Cd2SSe2Zn (I-4m2), (100) surface, 10.5 Å thick film; r²SCAN+D3(BJ); computed electronic band gap: 1.8 eV
NaMgF3 (Pnma), (100) surface, 11.0 Å film; PBE0@PBE; computed electronic band gap: 8.9 eV
GaInN2 (P3m1); PBEsol0; computed electronic band gap: 2.0 eV; vs lab value: In0.5Ga0.5N (alloy, wurtzite, P63mc): band gap 1.75 eV (film, 295 K, optical absorption)
Al2BP3 (Pm); HSE06@PBE; computed electronic band gap: 1.6 eV
MoS4W (Pmma), 2D sheet, 1L; TPSS; computed electronic band gap: 1.8 eV; vs lab value: MoS4W (alloy, P63/mmc): optical gap 1.87 eV (1 layer, reflectance contrast at room temperature)
2H-CSi, (10-10) surface, d_slab = 13.4 Å, hydrogen termination; DFT-PBE; computed electronic band gap: 2.6 eV; vs lab value: bulk CSi (2H, P63mc): band gap 3.3 eV (298 K, indirect, approximate)
Al2AsIn2P3 (Pmm2); PBE+D4; computed electronic band gap: 1.3 eV
CuInS2 (P3m1), (11-20) surface, 3.9 Å film; DFT-PBE; computed electronic band gap: 1.1 eV; vs lab value: bulk CuInS2 (I-42d): band gap 1.53 eV (bulk)
LiPd2Sb (Fm-3m), (110) surface, 4.5 Å thick film; DFT (r2SCAN); computed electronic band gap: 0.0 eV
GeO4Zr (I41/a), (001) surface, 5.3 Å thick film; PBE0@PBE; computed electronic band gap: 6.4 eV
BiSeTeTl (R3m); HSE06@PBE; computed electronic band gap: 0.4 eV
AsCa2Cd2Cl2P (Pmm2); hybrid DFT (HSE06); computed electronic band gap: 0.8 eV